{"formula": "Mg3Sc4Al", "sg": "P4/mmm, No. 123", "xc": "r2SCAN", "unit cell dimension a [Å]": 3.522, "lattice parameter c [Å]": 14.29, "volumetric mass density [g/cm³]": 2.619, "average nearest-neighbor distance [Å]": 3.048}
{"formula": "In5GaAs2Sb4", "sg": "Cm", "case": "+1% biaxial strain in the (010) plane", "xc": "r2SCAN", "unit cell dimension a [Å]": 19.65, "cell parameter along the b axis [Å]": 4.463, "lattice parameter c [Å]": 9.073, "volumetric mass density [g/cm³]": 5.492, "average nearest-neighbor distance [Å]": 2.689, "shortest As nearest-neighbour distance [Å]": 2.510}
{"formula": "IrRu5", "sg": "Cmmm", "case": "at 12 GPa", "xc": "r2SCAN", "unit cell dimension a [Å]": 3.760, "cell parameter along the b axis [Å]": 11.27, "lattice parameter c [Å]": 3.759, "volumetric mass density [g/cm³]": 14.54, "average nearest-neighbor distance [Å]": 2.648, "shortest Ru nearest-neighbour distance [Å]": 2.642}
{"formula": "Cu4Zn2SiGeS8", "sg": "C2, No. 5", "case": "+1% [010] uniaxial strain", "xc": "HSE06", "unit cell dimension a [Å]": 7.522, "cell parameter along the b axis [Å]": 10.56, "lattice parameter c [Å]": 7.529, "volumetric mass density [g/cm³]": 4.120, "average nearest-neighbor distance [Å]": 2.241, "shortest S nearest-neighbour distance [Å]": 2.148}
{"formula": "TiPt3S4Se4", "sg": "P3m1", "case": "at 1 GPa", "xc": "r²SCAN+D3(BJ)", "unit cell dimension a [Å]": 3.603, "lattice parameter c [Å]": 21.02, "volumetric mass density [g/cm³]": 7.570, "average nearest-neighbor distance [Å]": 2.457, "avg. NN distance at the Ti site (6 neighbors) [Å]": 2.465}
{"formula": "HfRuRhIn", "sg": "F-43m, No. 216", "xc": "r2SCAN", "unit cell dimension a [Å]": 6.415, "volumetric mass density [g/cm³]": 12.51, "average nearest-neighbor distance [Å]": 2.778}
{"formula": "C12H30I4N2", "sg": "C2/m, No. 12", "case": "P = 1.5 GPa", "observed": "C12H30I4N2 (C2/m): a = 25.963, b = 7.559, c = 5.826 Å (single crystal, 295 K, single-crystal X-ray diffraction, on the paper's own axes)", "xc": "r2SCAN", "unit cell dimension a [Å]": 25.34, "lattice parameter c [Å]": 5.455, "volumetric mass density [g/cm³]": 2.378, "average nearest-neighbor distance [Å]": 1.252, "shortest N nearest-neighbour distance [Å]": 1.489, "d_max from N to its first coordination shell [Å]": 1.506}
{"formula": "C3H3IN2O3", "sg": "P21/m, No. 11", "case": "P = 1.5 GPa", "xc": "r²SCAN+D3(BJ)", "unit cell dimension a [Å]": 6.625, "cell parameter along the b axis [Å]": 6.137, "lattice parameter c [Å]": 7.133, "volumetric mass density [g/cm³]": 2.888, "average nearest-neighbor distance [Å]": 1.287, "shortest H nearest-neighbour distance [Å]": 1.082}
{"formula": "Sn3Ge2Si3", "sg": "P3m1", "case": "at 1 GPa", "xc": "r2SCAN", "unit cell dimension a [Å]": 4.122, "lattice parameter c [Å]": 13.88, "volumetric mass density [g/cm³]": 4.762, "average nearest-neighbor distance [Å]": 2.498, "shortest Sn nearest-neighbour distance [Å]": 2.552, "d_max from Sn to its first coordination shell [Å]": 2.715}
{"formula": "Co5Al6", "sg": "Immm, No. 71", "case": "+1.6% [100] uniaxial strain", "xc": "r2SCAN", "unit cell dimension a [Å]": 4.066, "cell parameter along the b axis [Å]": 5.542, "lattice parameter c [Å]": 11.96, "volumetric mass density [g/cm³]": 5.625, "average nearest-neighbor distance [Å]": 2.423, "shortest Al nearest-neighbour distance [Å]": 2.419}
{"formula": "InBiSe2", "sg": "R3m, No. 160", "xc": "r²SCAN+rVV10", "unit cell dimension a [Å]": 4.159, "lattice parameter c [Å]": 23.41, "volumetric mass density [g/cm³]": 6.843, "average nearest-neighbor distance [Å]": 2.960, "shortest Se nearest-neighbour distance [Å]": 2.894, "d_max from Se to its first coordination shell [Å]": 3.028}
{"formula": "Cd4Cu2S5O", "sg": "C2/m", "case": "at 5 GPa", "xc": "PBEsol", "unit cell dimension a [Å]": 5.420, "cell parameter along the b axis [Å]": 13.86, "lattice parameter c [Å]": 5.429, "volumetric mass density [g/cm³]": 6.226, "average nearest-neighbor distance [Å]": 2.280, "shortest S nearest-neighbour distance [Å]": 2.251}
{"formula": "HfNbF6", "sg": "Fm-3m", "case": "-1% biaxial strain in the (111) plane", "xc": "r2SCAN", "unit cell dimension a [Å]": 8.283, "volumetric mass density [g/cm³]": 4.507, "average nearest-neighbor distance [Å]": 2.026, "shortest F nearest-neighbour distance [Å]": 2.012, "d_max from F to its first coordination shell [Å]": 2.130, "(111) out-of-plane strain [%]": 2.064}
{"formula": "Gd2MoO6", "sg": "I-42m, No. 121", "case": "P = 8 GPa", "xc": "PBEsol", "unit cell dimension a [Å]": 4.008, "lattice parameter c [Å]": 15.37, "volumetric mass density [g/cm³]": 6.811, "average nearest-neighbor distance [Å]": 1.978, "shortest Mo nearest-neighbour distance [Å]": 1.757, "d_max from Mo to its first coordination shell [Å]": 1.757}
{"formula": "RuZr5N5", "sg": "C2/m, No. 12", "case": "+3% [100] uniaxial strain", "xc": "r2SCAN", "unit cell dimension a [Å]": 10.37, "cell parameter along the b axis [Å]": 4.548, "lattice parameter c [Å]": 6.396, "volumetric mass density [g/cm³]": 7.327, "average nearest-neighbor distance [Å]": 2.222, "shortest Ru nearest-neighbour distance [Å]": 2.262}
{"formula": "GdTe2", "sg": "P4/nmm", "case": "+1% uniaxial strain along [001]", "xc": "PBEsol", "unit cell dimension a [Å]": 4.378, "lattice parameter c [Å]": 8.935, "volumetric mass density [g/cm³]": 7.998, "average nearest-neighbor distance [Å]": 3.165, "shortest Gd nearest-neighbour distance [Å]": 3.200, "d_max from Gd to its first coordination shell [Å]": 3.270}
{"formula": "MgHg2Zn2Te5", "sg": "F222, No. 22", "xc": "HSE06", "unit cell dimension a [Å]": 6.359, "cell parameter along the b axis [Å]": 6.358, "lattice parameter c [Å]": 32.05, "volumetric mass density [g/cm³]": 6.121, "average nearest-neighbor distance [Å]": 2.737}
{"formula": "Al4BP5", "sg": "I-4m2, No. 119", "xc": "HSE06", "unit cell dimension a [Å]": 3.702, "lattice parameter c [Å]": 27.07, "volumetric mass density [g/cm³]": 2.449, "average nearest-neighbor distance [Å]": 2.274}
{"formula": "LaAsO4 (lanthanum arsenate)", "sg": "I41/amd, No. 141", "case": "biaxially strained by -1% in the (001) plane", "xc": "HSE06", "unit cell dimension a [Å]": 7.329, "lattice parameter c [Å]": 6.602, "volumetric mass density [g/cm³]": 5.204, "average nearest-neighbor distance [Å]": 1.815, "shortest La nearest-neighbour distance [Å]": 2.430, "d_max from La to its first coordination shell [Å]": 2.575}
{"formula": "Ni2AuCuIn8", "sg": "P422", "xc": "r2SCAN", "unit cell dimension a [Å]": 6.645, "lattice parameter c [Å]": 5.311, "volumetric mass density [g/cm³]": 9.180, "average nearest-neighbor distance [Å]": 2.696, "shortest Cu nearest-neighbour distance [Å]": 2.655, "d_max from Cu to its first coordination shell [Å]": 2.920}
{"formula": "Ca2RuO4", "sg": "Cmce", "case": "at 8 GPa", "xc": "r2SCAN", "unit cell dimension a [Å]": 12.39, "cell parameter along the b axis [Å]": 5.191, "lattice parameter c [Å]": 5.193, "volumetric mass density [g/cm³]": 4.876, "average nearest-neighbor distance [Å]": 2.042}
{"formula": "Cd3ZnS3Se", "sg": "P4/mmm", "xc": "r2SCAN", "unit cell dimension a [Å]": 5.460, "lattice parameter c [Å]": 5.401, "volumetric mass density [g/cm³]": 5.959, "average nearest-neighbor distance [Å]": 2.701}
{"formula": "Rh2In3", "sg": "P-3m1, No. 164", "xc": "r2SCAN", "unit cell dimension a [Å]": 4.488, "lattice parameter c [Å]": 5.493, "volumetric mass density [g/cm³]": 9.536, "average nearest-neighbor distance [Å]": 2.723}
{"formula": "La2PdAs2", "sg": "P63/mmc, No. 194", "case": "biaxially strained by +1% in the (0001) plane", "xc": "r2SCAN", "unit cell dimension a [Å]": 4.443, "lattice parameter c [Å]": 15.02, "volumetric mass density [g/cm³]": 6.907, "average nearest-neighbor distance [Å]": 2.898, "shortest La nearest-neighbour distance [Å]": 3.120, "d_max from La to its first coordination shell [Å]": 3.240}
{"formula": "Zr2GeC MAX phase", "case": "biaxially strained by +0.75% in the (0001) plane", "xc": "r2SCAN", "unit cell dimension a [Å]": 3.367, "lattice parameter c [Å]": 13.62, "volumetric mass density [g/cm³]": 6.632, "average nearest-neighbor distance [Å]": 2.463, "shortest C nearest-neighbour distance [Å]": 2.320, "d_max from C to its first coordination shell [Å]": 2.320}
{"formula": "Pt5Pd", "sg": "P4/mmm, No. 123", "xc": "r2SCAN", "unit cell dimension a [Å]": 2.783, "lattice parameter c [Å]": 11.78, "volumetric mass density [g/cm³]": 19.69, "average nearest-neighbor distance [Å]": 2.777}
{"formula": "CdZrSi2O7", "sg": "C2, No. 5", "xc": "HSE06", "unit cell dimension a [Å]": 6.812, "cell parameter along the b axis [Å]": 8.639, "lattice parameter c [Å]": 4.738, "volumetric mass density [g/cm³]": 4.541, "average nearest-neighbor distance [Å]": 1.719, "lattice parameter β (conventional cell) [deg]": 102.8}
{"formula": "La3Y3P2As4", "sg": "C2, No. 5", "case": "+3% [010] uniaxial strain", "xc": "r2SCAN", "unit cell dimension a [Å]": 7.270, "cell parameter along the b axis [Å]": 13.04, "lattice parameter c [Å]": 7.269, "volumetric mass density [g/cm³]": 5.361, "average nearest-neighbor distance [Å]": 2.951, "shortest As nearest-neighbour distance [Å]": 2.919}
{"formula": "BaLaMn2S5", "sg": "P4/mmm", "case": "+0.75% biaxial strain in the (001) plane", "xc": "PBEsol", "unit cell dimension a [Å]": 4.713, "lattice parameter c [Å]": 8.769, "volumetric mass density [g/cm³]": 4.657, "average nearest-neighbor distance [Å]": 2.523, "shortest S nearest-neighbour distance [Å]": 2.305, "d_max from S to its first coordination shell [Å]": 2.376}
{"formula": "GeSb4S7", "sg": "P-3m1", "case": "+0.75% biaxial strain in the (0001) plane", "xc": "r²SCAN+rVV10", "unit cell dimension a [Å]": 3.904, "lattice parameter c [Å]": 21.51, "volumetric mass density [g/cm³]": 4.586, "average nearest-neighbor distance [Å]": 2.695, "shortest S nearest-neighbour distance [Å]": 2.661, "d_max from S to its first coordination shell [Å]": 2.894}
{"formula": "PbGeGa2F10", "sg": "C2, No. 5", "xc": "PBEsol", "unit cell dimension a [Å]": 8.631, "cell parameter along the b axis [Å]": 6.735, "lattice parameter c [Å]": 7.637, "volumetric mass density [g/cm³]": 4.891, "average nearest-neighbor distance [Å]": 1.957, "lattice parameter β (conventional cell) [deg]": 111.3}
{"formula": "CrCu2ZnN", "sg": "P4/mmm, No. 123", "case": "biaxially strained by -1.5% in the (001) plane", "xc": "PBEsol", "unit cell dimension a [Å]": 3.819, "lattice parameter c [Å]": 3.778, "volumetric mass density [g/cm³]": 7.788, "average nearest-neighbor distance [Å]": 2.057, "shortest Cr nearest-neighbour distance [Å]": 1.889, "d_max from Cr to its first coordination shell [Å]": 1.889}